First-principles data

We ran revPBE on rhombohedral BiFeO3 in R3c (remark: not the ground state) and found that its net spin moment is 0.8 μ_B/atom. When BiFeO3 (perovskite) is measured, the saturation moment per atom is 0.01 μB (in a saturating field, 5 K, weak ferromagnetism of canted antiferromagnet, epitaxial film, SQUID magnetometry). We ran LDA on MnRuAs in P-62m and found that its net spin moment is 1.2 μ_B/atom. When it is measured, the saturation moment per atom is 1.32 μB (powder, saturation magnetization). We ran PBEsol on orthorhombic AgRu in Cmmm, #65 (under 6 GPa pressure) (remark: doubtful) and found that its net spin moment is 0.2 μ_B/atom. We ran PBEsol on cubic CoFe7 in Im-3m, #229 (+2.4% (001) biaxial strain) and found that its net spin moment is 2.3 μ_B/atom.